crystal  symmetry  system  method  remark  magnetization M [μ_B/atom]  expt.
Pb3Ru5  Cmmm, #65  -  LDA  -  0.10  -
antiperovskite InEr3C  -  -  LDA (VWN)  not the ground state  1.69  -
YCrF6  R-3  -4.5% biaxial strain in the (0001) plane  WC  -  0.38  -
ZnNi3  Pm-3m, #221  -  LDA  -  0.29  -
WCrCl5F  P1, #1  -  PBEsol  not the ground state  0.18  -
hexagonal FeGe  P6/mmm, #191  -1.5% biaxial strain in the (10-10) plane  PBEsol  -  0.60  unstrained FeGe (cubic B20, P213): saturation moment per atom 0.5 μB
CoAuLi2O4  Pm, #6  -  PBEsol  -  0.00  -
Fe2MnSi  Fm-3m, #225  +1.6% biaxial strain in the (110) plane, other dimensions held  MVS  -  1.75  unstrained Fe2MnSi (L2_1, Fm-3m): saturation moment per atom 0.6 μB (5 K, bulk, prepared at 900 C)
VNi2Sn  Fm-3m  on the lattice of NbNi2Sn  rMS-RPBEl  -  0.54  -
PbCoRuO6  P312, #149  at 6 GPa  HSEsol  -  0.33  -
ZrRuSn  P-62m  on the lattice of ZrRuAl  WC  -  0.00  -
Heusler AlCo2Ti  -  -  BLYP  -  0.25  saturation moment per atom 0.185 μB
SnCo2Y  I4/mmm, #139  on the lattice of YRh2Sn  PBEsol  -  0.28  -
CoAuNa2O4  Cm, #8  +0.75% biaxial strain in the (100) plane  HSE12s  -  0.00  -
Rh6CuNiAl4  I4/mmm  -2.25% biaxial strain in the (100) plane  PBEsol  -  0.14  -
Fe7Ga  I4/mmm  -1.5% biaxial strain in the (110) plane  HSE06  -  2.52  -
SrIr2O6  P-31m  +3.6% shear strain between [11-20] and [1-100]  r2SCAN  -  0.23  -
W3Ru2C2N3  P-6m2, #187  -  r2SCAN  -  0.20  -
GaFeCo2  P4/mmm, #123  -  r2SCAN+SOC  -  1.28  GaFeCo2 (Fm-3m): saturation moment per atom 1.26 μB
PtCuF6  R-3, #148  -  rVV10  -  0.12  -
VMnSe4  P2/m, #10  -  PBEsol+SOC  -  0.68  -
CrTiNa2S4  P2/m, #10  -  SCAN  -  0.50  -
VScF6  Fm-3m, #225  -  LDA+U  -  0.25  -
orthorhombic CuGeO3  -  +1% biaxial strain in the (001) plane  r2SCAN+rVV10  not the ground state  0.20  -
Fe4MnSc  F-43m, #216  -  r2SCAN+rVV10  -  2.14  -
V2WTaS8  P3m1, #156  -  HSE06+D3(BJ)  -  0.24  -
CoIrCeO6  P312, #149  -  LDA  -  0.21  -
Mn3Ga2Al  Cmmm  +4.5% shear strain between [010] and [001]  LDA  -  1.20  -
IrNaF6  R-3m, #166  -  LAK  -  0.25  -
MgAgEu2  Amm2, #38  -  LDA+U  -  3.65  -
Ni5Au  P4/mmm  -  r2SCAN  -  0.60  -
Co3PtN  Pm-3m  -  r2SCAN  -  1.11  -